Calculated properties

We ran r2SCAN+rVV10 on PbCN2 (space group P21/m) and found that its CBM effective mass is 0.42 mₑ.
We ran an independent-particle absorption spectrum (r2SCAN, shifted to HSE06's gap) on majindeite (Mg2Mo3O8) and found that its Δn at 589 nm is 0.683, its real part of the complex refractive index at 589 nm is 2.66 and its calculated offset of the absorption edge above E_g is 0.00 eV.
We ran PBEsol on YSbSe (space group I4/mmm) and found that its enthalpy of formation is -1.37 eV/atom.
When HfClF3 (space group Cmcm) is calculated with rev-vdW-DF2, the atomic volume is 17.4 A^3/atom.
We ran rev-vdW-DF2 on (CF4)(ClF) (space group Pm) and found that its atomic volume is 17.8 A^3/atom.
We ran optB86b-vdW on TeI (space group R-3m) and found that its ρ is 5.80 g/cc and its energy relative to competing phases is -1 meV/atom. Measurements on TeI (β, C2/m) find a density of 5.57 g/cm³ (single crystal, observed density, direct density measurement).
When KTl(SeH)2 (space group I4/m) is calculated with r2SCAN, the largest principal effective mass of holes is 1.29 mₑ, the energy separation between the highest and second-highest valence bands at the VBM k-point is 0.18 eV, the smallest vertical gap to the next band up among states near the conduction band edge is 0.64 eV, the minimum energy spacing between the highest and second-highest valence bands near the band edge is 0.14 eV, the energy separation between the CBM and the opposite-spin conduction band edge is 0.00 eV and the absolute VBM offset between spin channels is 0.00 eV.
We ran isotropic Eliashberg theory in PBEsol on Li2ZnGa (space group F-43m) and found that its isotropic Migdal–Eliashberg critical temperature is 0.1 K.
We ran PBEsol on ThNF (space group R-3m) (temperature: 300) and found that its phonon thermal conductivity κ_ph in the best heat-conducting direction at 300 K (Boltzmann transport, PBEsol functional) is 10.71 W/(m·K), its PBEsol lattice thermal conductivity along the least conductive direction at 300 K is 4.71 W/(m·K), its PBEsol ratio of κ_ph along the most conductive direction to κ_ph along the least conductive at 300 K is 2.3, its κ_l,avg (300 K, isotopically pure, BTE, PBEsol) is 8.71 W/(m·K), its mean frequency-normalised phonon broadening at 300 K from Boltzmann transport with the PBEsol functional is 1.6 % and its phonon mean free path at 50% cumulative lattice thermal conductivity at 300 K (BTE, PBEsol) is 46.7 nm.
We ran r2SCAN on beryllium tungstate (BeWO4) (space group F-43m) and found that its static k value is 4.0.
We ran r2SCAN on HfTaOs2 (space group Fm-3m) and found that its ρ is 18.70 g/cc, its energy relative to competing phases is 77 meV/atom, its E_coh is 8.14 eV/atom and its density of states at the Fermi energy is 0.76 per eV per atom.
We ran r2SCAN on delafossite silver iron oxide (space group R-3m) and found that its atomic volume is 12.4 A^3/atom. Experiment gives it a volume of 12.39 Å³/atom (diffraction).
We ran r2SCAN+rVV10, harmonic on orthorhombic zinc germanium dinitride (space group Pna2_1) (element: Ge) and found that its r2SCAN frequency of the lowest optical mode at Γ (negative values denote imaginary frequencies) is 130 cm-1, its r2SCAN frequency of the highest-lying Γ phonon before the LO-TO correction is 790 cm-1, its lowest r2SCAN vibrational frequency among modes that double the unit cell (negative for an imaginary mode) is 97 cm-1, its largest-magnitude imaginary frequency in the r2SCAN phonon spectrum (shown as negative, 0 if none) is 0 cm-1, its highest r2SCAN phonon frequency is 827 cm-1 and its average phonon frequency ⟨ω⟩ calculated with r2SCAN is 418 cm-1. Experiment gives it a highest zone-centre phonon of 785.9 cm⁻¹ (single crystal, polarized micro-Raman).
We ran r2SCAN on RhCuH2 (space group R-3m) and found that its enthalpy of formation is 0.04 eV/atom.
When YZr2 (space group P6/mmm) is calculated with PBEsol with the coupling to phonons, the Sommerfeld coefficient is 12.28 mJ/(mol K²).
We ran PBEsol on CaRuGe (space group P4/nmm) and found that its intrinsic (phonon-limited) resistivity along the easy transport direction at 300 K is 40.04 uOhm cm, its ratio of the resistivity along the least conductive direction to that along the most conductive is 4.82, its phonon-limited electrical resistivity at 77 K from the Ziman formula is 8.79 uOhm cm, its temperature coefficient of the phonon-limited resistivity at 300 K is 0.36 % per K, its electron momentum relaxation time at 300 K (Drude model) is 18.4 fs and its plasma frequency (PBEsol) is 2.21 eV.
We ran r2SCAN on LiMg2IO6 (space group R3) and found that its ρ is 4.31 g/cc, its energy relative to competing phases is -43 meV/atom and its E_coh is 4.11 eV/atom.
We ran r2SCAN+D4 on hafnium trisulphide (HfS3) (space group P2_1/m) and found that its ρ is 5.52 g/cc and its energy relative to competing phases is -32 meV/atom. In the lab, it shows a density of 5.7 g/cm³.
We ran r2SCAN+rVV10 on germanium disulphide (GeS2) (space group Pmc2_1) and found that its magnetic moment is 0.00 μB per atom.
When LiIn3Br6 (space group P2_1/c) is calculated with r2SCAN+rVV10, the magnetic moment is 0.00 μB per atom.
We ran BEEF-vdW against the same mixture on Li2MgAl (space group F-43m) (compare: mixture) and found that its E(compound) − E(competing-phase mixture) in BEEF-vdW is 27 meV/atom.
When Hg3ZrSe2Cl6 (space group P2_1/c) is calculated with HSE06+D3, the atomic volume is 26.5 A^3/atom. When it is measured, the volume is 27.17 Å³/atom (diffraction).
We ran r2SCAN on CsClF (space group I4/mmm) and found that its high-frequency dielectric constant ε_∞ (r2SCAN) is 2.63.
When Cu2Be (space group I4/mmm) is calculated with PBEsol with the coupling to phonons, the Sommerfeld coefficient is 2.22 mJ/(mol K²).
When PbSnGe2Te4 (space group R3m) is calculated with r2SCAN+rVV10, the atomic volume is 30.1 A^3/atom.
When ZrSnTe (space group P4/nmm) is calculated with r2SCAN, the electrical resistivity at 300 K is 37.7 uOhm cm.
We ran r2SCAN+rVV10, averaged at 300 K on Hg3Se2Cl2 (space group I213) and found that its average hole effective mass is 2.02 mₑ.
We ran HSE06 on KScO2 (space group P63/mmc) and found that its calculated bandgap is 5.49 eV.
When Sr3Hg2 (space group P4/mbm) is calculated with r2SCAN, the enthalpy of formation is -0.48 eV/atom.
We ran a learned potential, on a structure that the potential relaxed and DFT didn't on SrNiCdSi (space group Cmcm) and found that its mean atomic volume of the structure optimised with a machine-learned potential and not with DFT is 21.02 A^3/atom, its ΔE_f with both energy and relaxation from an ML potential instead of DFT is -0.402 eV/atom and its energy relative to competing phases from a machine-learning potential, on a geometry optimized with the potential but not with DFT is 68 meV/atom.
When Ca2Al3Si4 (space group Cmc2_1) is calculated with r2SCAN, for the best-conducting or the mean polarisation, the lowest plasmon energy (best-conducting or mean polarization) is 15.10 eV.
We ran r2SCAN+rVV10 on NaGeTaS5 (space group P-1) and found that its enthalpy of formation is -0.90 eV/atom.